PBEsol predicts that Heusler Co2MnGe has a mean atomic volume of 11.3 Å³/atom.

r2SCAN+rVV10 predicts that Rh2TiSn (I4/mmm) has an E_coh of 5.81 eV per atom.

r2SCAN+D4 gives cyanospinel K2Cd(CN)4 a mean atomic volume of 23.9 Å³/atom. Experiment gives it a volume of 24.06 Å³/atom (diffraction).

r2SCAN0 gives delafossite CuGaO2 (R-3m) a formation enthalpy of -1.59 eV per atom.

vdW-DF2 predicts that xenotime HoPO4 (remark: without LO-TO splitting) has a highest phonon wavenumber at q = 0 (without LO–TO splitting) of 965 cm⁻¹. Experiment gives it a highest zone-centre phonon of 1055 cm⁻¹ (295 K, micro-Raman).

BLYP predicts that cementite (Fe3C) (Pnma) has a cell length a of 5.080 Å, a b-axis lattice constant of 6.834 Å and a unit cell dimension c of 4.579 Å. Experiment gives it a = 5.09 Å (oP16, on the paper's own axes).

revPBE predicts that Ba2YbTaO6 (Fm-3m) has a cell length a of 8.527 Å. When Ba2YbTaO6 (Fm-3m) is measured, a = 8.39 Å (diffraction).

r2SCAN gives CdMoTeO6 (P-421m) a cell length a of 5.286 Å and a unit cell dimension c of 9.128 Å. As measured, it has a = 5.286, c = 9.066 Å (293 K, diffraction).

revPBE predicts that L12 LuPt3 (Pm-3m) has a formation enthalpy of -1.01 eV per atom.

r2SCAN0 gives CaMgSi (Pnma) a mean atomic volume of 22.8 Å³/atom. Experiment gives CaMgSi (Pnma) a volume of 22.93 Å³/atom (296 K, diffraction).

RPA gives ErPt2 Laves phase (r2SCAN-optimized structure) a formation enthalpy of -1.14 eV per atom. When it is measured, the formation enthalpy is -323.3 kJ/mol (powder, direct synthesis calorimetry).

r2SCAN+D4 predicts that CrB (Cmcm) has a formation enthalpy of -0.46 eV per atom. As measured, it has a formation enthalpy of -75.3 kJ/mol (298.15 K).

r2SCAN gives CsSbS2 (P21/c) a cell length a of 7.813 Å, a b-axis lattice constant of 9.889 Å, a unit cell dimension c of 7.128 Å and a unit cell parameter beta of 101.54 deg. In the lab, it shows a = 7.715, c = 7.059 Å (structure determination, on the paper's own axes).

RPBE gives Cs2Hg3S4 (Ibam) a mean atomic volume of 35.1 Å³/atom. When it is measured, the volume is 29.19 Å³/atom (293 K, diffraction).

r2SCAN+D3 gives TlAsSe2 (P21/c) a cell length a of 6.271 Å, a b-axis lattice constant of 23.760 Å, a unit cell dimension c of 12.475 Å and a unit cell parameter beta of 107.75 deg.

r2SCANh gives C15 HfV2 (Fd-3m) a spin magnetic moment of V of 1.60 Bohr magnetons.

OFR2 predicts that tetragonal V5Si3 has a formation enthalpy of -0.58 eV per atom. When it is measured, the formation enthalpy is -0.51 eV/atom (298 K).

HSE06 gives spinel CdCr2O4 (Fd-3m) (on the r2SCAN+D3 structure) (remark: on the structure from r²SCAN+D3) an optical dielectric constant of 4.45. As measured, it has an electronic permittivity of 4.6 (cubic spinel, single crystal, infrared reflectivity fit).

r2SCAN-L gives CaC2 (I4/mmm) a mean atomic volume of 15.6 Å³/atom. Experiment gives CaC2 (P-1) a volume of 16.32 Å³/atom (diffraction).

r2SCAN+D3 predicts that NdGaO3 (Pnma) has a mean atomic volume of 11.5 Å³/atom. In the lab, it shows a volume of 11.44 Å³/atom (diffraction).

LDA predicts that Li2GeO3 (Cmc21) has a mean atomic volume of 10.1 Å³/atom. In experiments on it, the volume is 10.66 Å³/atom (diffraction).

LAK gives CoGa2O4 (Imma) a calculated band gap of 0.71 eV. As measured, CoGa2O4 (Fd-3m) has an optical gap of 3.55 eV (single crystal, melt-grown bulk, ellipsometry).

HSE06 predicts that AlB2-type ZrB2 has a bulk modulus of 253 GPa. In experiments on ZrB2 (P6/mmm), the bulk modulus is 218 GPa.

r2SCAN gives LiZnN (F-43m) a calculated E_g (direct) of 1.04 eV. In experiments on LiZnN (F-43m), the band gap is 1.98 eV (photoacoustic spectroscopy).

r2SCAN+D4 gives rhombohedral TiF3 a calculated E_g (direct) of 0.56 eV.

PBE0 gives paramelaconite (Cu4O3) a mean atomic volume of 12.0 Å³/atom. In the lab, Cu4O3 (I41/amd) shows a volume of 12.09 Å³/atom (diffraction).

r2SCAN+rVV10 predicts that B2 GdRh has a formation enthalpy of -0.78 eV per atom. Measurements on it find a formation enthalpy of -144.8 kJ/mol (powder, direct synthesis calorimetry).

PBE predicts that pyrite-type RuS2 has a mean atomic volume of 15.0 Å³/atom. In experiments on it, the volume is 14.72 Å³/atom (diffraction).

vdW-DF-cx predicts that FeOCl (Pmmn) has a G (polycrystalline average) of 21.6 GPa, a Young's modulus of a randomly oriented polycrystal of 52.9 GPa, an orientation-averaged Poisson's ratio of 0.224, a C11 of 126 GPa, a C12 of 48.9 GPa and a C13 of 9.7 GPa.

MS2 gives braunite Mn7SiO12 a calculated band gap of 0.33 eV.

B3LYP predicts that hexagonal CdSe has a cell length a of 4.415 Å and a unit cell dimension c of 7.210 Å. In experiments on it, a = 6.05 Å.

PBE0 predicts that HoFeO3 perovskite (remark: of the electrons alone, at long wavelengths) has a refraction index of 2.22 and a refractive index anisotropy (Δn) of 0.0522. Measurements on it find a size of the birefringence of 0.042 (orthorhombic perovskite, at 633 nm).